DFT results

Compound & Symmetry & Theory & Remark & Result & experimental value \\
\hline
hexagonal diamond Si & P6$_{3}$/mmc, no. 194 & PBE & doubtful & mean coefficient of linear thermal expansion at T = 300 K 2.533 10⁻⁶/K & Si (phase not stated): linear thermal expansion coefficient = 2.6 10⁻⁶/K (silicon die, TMA) \\
Hf & Fm-3m & r2SCAN & - & volume 22 Å3/atom & Hf (P63/mmc): volume = 22.38 Å³/atom (diffraction) \\